First-principles data

[r²SCAN+U+rVV10] ZnFeOCl3 in Pmmn, no. 59: shear modulus = 19 GPa, Young's modulus = 48 GPa
[PET-OMat, harmonic, on a structure that the potential relaxed and DFT didn't] NiPtGeO5 in P-1, no. 2: lowest optical phonon at Γ (negative if imaginary) by a learned potential = 123 cm⁻¹, highest phonon at Γ without the LO shift by a learned potential = 742 cm⁻¹, lowest phonon among the waves that double the cell (negative if imaginary) by a learned potential = 54 cm⁻¹, most imaginary phonon (negative, or 0 if there is none) by a learned potential = 0 cm⁻¹, top of the phonon spectrum by a learned potential = 758 cm⁻¹, mean phonon frequency by a learned potential = 381 cm⁻¹
[the RPA on the spins' coupling (on r²SCAN+U's orbitals)] CsLiMn2P2 in P4/nmm, no. 129, u: 6.0: lead of parallel spins by the RPA = -342 meV per magnetic atom
[DFT (r2SCAN)] ZnSc2Se4 in Fd-3m: calculated band gap = 0.52 eV; vs measured: band gap 1.35 eV (powder, diffuse reflectance)